Calculated properties

Cd3Co2O6 (space group C2/m) by r²SCAN => calculated band gap 1.1 eV
YScSi2H2 (space group Amm2) by r²SCAN => calculated band gap 0.0 eV
LiMn2O3(OH)3 (space group Cm) by r²SCAN+rVV10 => largest atomic moment 2.42 μB, magnetisation 0.00 T, lead of parallel spins over the best other order -15 meV per magnetic atom
NbRhZn2 (space group F-43m) by r²SCAN => net moment 0.0 μB/atom
KTlSe (space group Pnma) by r²SCAN => mean mass of the heavier carrier 0.63 mₑ
RhSn2 (space group Cmce) by r²SCAN => energy of formation -0.4 eV/atom
PtUO4 (space group C2/m), temperature: 600, doping: 20 by r²SCAN => ratio of the best axis's power factor to that of a mix of grains, with holes 1.99
TlI (space group Cmcm) by r²SCAN => static permittivity 22; vs observed: static permittivity 20.7 (orthorhombic, 293 K, at 10 kHz)
ZnAlAsSe (space group Pmm2) by r²SCAN => volume 23 Å³/atom
KBH4 (space group P3m1) by r²SCAN => density 1.26 g/cm³, energy above competing phases 27 meV/atom, cohesive energy 3.16 eV/atom; vs observed: KBH4 (Fm-3m): density 1.177 g/cm³
Li3BiBr6 (space group R3) by r²SCAN => electronic permittivity 3.96, lowest optical vibration at Γ 52 cm⁻¹, highest vibration at Γ, with the longitudinal shift 286 cm⁻¹, mean frequency of the polar vibrations 93 cm⁻¹
Pb3SnSiS7 (space group P63) by r²SCAN+rVV10 => net moment 0.0 μB/atom
YIr2 (space group P63/mmc), wavelength: 633, thickness: 10 by r²SCAN, from the optical spectrum => plasma energy of the free electrons 1.80 eV
LiAcMo3O8 (space group P3m1) by r²SCAN+U => energy of formation -2.3 eV/atom
AlGeO(BO3) (space group Pnma), temperature: 300 by r²SCAN => lattice thermal conductivity in its best direction at 300 K by the Boltzmann equation in r2SCAN 17.70 W/(m K), mean lattice thermal conductivity with one isotope of each element at 300 K by the Boltzmann equation in r2SCAN 11.91 W/(m K), share of the heat-carrying phonons' scattering that is by four-phonon collisions at 300 K by the Boltzmann equation in r2SCAN 3 %, free path beyond which half of the heat is carried at 300 K by the Boltzmann equation in r2SCAN 65.9 nm
CaCuGa (space group Pnma) by r²SCAN => volume 19 Å³/atom
LiSrAlH6 (space group F-43m) by r²SCAN => net moment 0.0 μB/atom
AuGeP (space group Cc) by optB86b-vdW => net moment 0.0 μB/atom
Si2O(PO4)2 (space group I4/m) by r²SCAN => electronic permittivity 2.22, lowest optical vibration 149 cm⁻¹, highest vibration at Γ, with the longitudinal shift 1284 cm⁻¹, polar coupling factor 1/ε∞ − 1/ε0 0.234
GaOF (space group Pmn21) by rev-vdW-DF2 => density 5.37 g/cm³, energy above competing phases 31 meV/atom
Li2CdSnS4 (space group I-42m) by r²SCAN => volume 23 Å³/atom; vs observed: Li2CdSnS4 (Pmn21): volume 22.48 Å³/atom (296 K, diffraction)
EuHfZr2N4 (space group R3m) by PBEsol, quasi-harmonic to first order => mean linear thermal expansion from 300 to 1000 K by PBEsol 8.3 10⁻⁶/K, mean linear thermal expansion at 300 K by PBEsol 7.2 10⁻⁶/K, mean Grüneisen parameter at 300 K by PBEsol 1.74, thermal pressure coefficient at 300 K by PBEsol 4.71 MPa/K
Li2(OH)Cl (space group P4mm) by vdW-DF-cx => calculated band gap 5.2 eV
Cs2PdBr4Cl2 (space group I4/mmm) by r²SCAN+rVV10 => volume 31 Å³/atom
DyCuOTe (space group P4/nmm) by HSE06 (remark: 4f levels left out) => calculated least direct gap 2.67 eV
CaPdCd (space group P-62m) by r²SCAN => phonon-limited resistivity at 300 K along the best direction in r2SCAN 10.20 μΩ cm, ratio of the highest to the lowest resistivity by direction in r2SCAN 1.31, phonon-limited resistivity at 77 K by Ziman's formula in r2SCAN 2.18 μΩ cm, rise of the phonon-limited resistivity with temperature at 300 K in r2SCAN 0.35 % per K, Drude lifetime of the electrons at 300 K 20.7 fs, plasma energy in r2SCAN 4.62 eV
vacancy-ordered double perovskite Cs2SnCl6 by HSE06 => calculated band gap 3.9 eV; vs observed: band gap 3.9 eV (vacancy-ordered double perovskite)
SbSiTe3 (space group R-3) by r²SCAN+D4 with independent particles and r²SCAN+D4's gap => electronic permittivity by independent particles 17.02, spread of the onset of absorption between polarisations 0.17 eV
calciotantite (CaTa4O11) by r²SCAN => density 7.58 g/cm³, energy above competing phases -13 meV/atom, cohesive energy 7.29 eV/atom; vs observed: density 7.58 g/cm³ (directly measured density)
V2Os (space group I4/mmm) by r²SCAN => energy of formation -0.4 eV/atom
Zr2N2Se (space group P-3m1) by r²SCAN+rVV10 => net moment 0.0 μB/atom
CaMn2P2 (space group P-3m1) by HSE06 => calculated band gap 0.8 eV